GFN1-xTB (tight binding) predicts that GeSi7 [P-43m] (-1.5% biaxial strain in the (001) plane) has a volume of 21.9 Å³ per atom.

MACE-MPA-0+D3(BJ) (machine-learned potential) predicts that Al2Ga6Te3Se3S2 [Pm, No. 6] (at 4.5 GPa) has a volume of 22.9 Å³ per atom.

DFT-PBEsol gives HgMgSeTe [P4/mmm, No. 123] a volume of 24.4 Å³ per atom.

DFT-PBEsol gives SnSi4CGe4 [R3m] a volume of 20.2 Å³ per atom.

AM05 predicts that Bi2FeAlO6 [C2/m, No. 12] (at 4 GPa) has a volume of 10.8 Å³ per atom.

DFT-PBE predicts that BaHfSb2 [I4/mmm, No. 139] has a volume of 33.0 Å³ per atom.

DFT-r2SCAN predicts that RuAl2 [Fddd, No. 70] (-2% uniaxial strain parallel to [100]) has a volume of 13.6 Å³ per atom.

In the lab, NiO (Fm-3m) shows a volume of 9.12 Å³/atom (diffraction). rev-vdW-DF2 gives nickel oxide (NiO) [P4/nmm, No. 129] a volume of 10.4 Å³ per atom.

SevenNet-0 (machine-learned potential) gives Al2PAs [P3m1, No. 156] (biaxially strained by -1.5% in the (11-20) plane) a volume of 21.8 Å³ per atom.

DFT-PBEsol gives TiSiC2 [R3m] (-1% biaxial strain in the (0001) plane) a volume of 11.4 Å³ per atom.

DFT-PBE predicts that CaZrBi2 [R-3m, No. 166] has a volume of 30.3 Å³ per atom.

DFT-PBEsol gives InGaPAs [Pm] (+1.5% biaxial strain in the (100) plane) a volume of 24.5 Å³ per atom.

PET-OMat-S (machine-learned potential) gives WMo2N3 [P6_3/mmc, No. 194] a volume of 10.1 Å³ per atom.

As measured, PbO (P4/nmm) has a volume of 19.65 Å³/atom (30 K, diffraction). PET-MAD-S 1.6+D3(BJ) (machine-learned potential) predicts that α-lead(II) oxide has a volume of 20.7 Å³ per atom.

Experimentally, unstrained CsSn2Cl5 (I4/mcm) has a volume of 30.91 Å³/atom (diffraction). PET-OMat-S (machine-learned potential) predicts that CsSn2Cl5 [I4/mcm, No. 140] (biaxially strained by -1% in the (001) plane) has a volume of 32.6 Å³ per atom.

GFN1-xTB (tight binding) predicts that In4PAs2Sb [R3m] (+2% biaxial strain in the (0001) plane) has a volume of 29.7 Å³ per atom.

In the lab, unstrained BN (F-43m) shows a volume of 5.91 Å³/atom (diffraction). rev-vdW-DF2 gives BN [P-6m2] (+2% biaxial strain in the (0001) plane) a volume of 9.2 Å³ per atom.

DFT-r2SCAN predicts that Ti2VWSi8 [C222, No. 21] has a volume of 13.4 Å³ per atom.

When Ca3AsN (Pnma) is measured, the volume is 21.45 Å³/atom (diffraction). SevenNet-l3i5 (machine-learned potential) gives cubic antiperovskite Ca3AsN a volume of 21.7 Å³ per atom.

DFT-PBEsol gives MgZn3S4 [Pm-3m] a volume of 16.2 Å³ per atom.

Measurements on AlBO3 (R-3c) find a volume of 7.91 Å³/atom (diffraction). DFT-PBEsol predicts that calcite-type AlBO3 [R-3c] has a volume of 8.0 Å³ per atom.

PET-OMat-S (machine-learned potential) gives orthorhombic LaYO3 [Pnma] a volume of 15.5 Å³ per atom.

DFT-PBE predicts that W2MoC3 [P-6m2, No. 187] (+2% uniaxial strain parallel to [11-20]) has a volume of 10.6 Å³ per atom.

DFT-PBEsol gives AgHgBiS3 [Cc, No. 9] a volume of 22.5 Å³ per atom.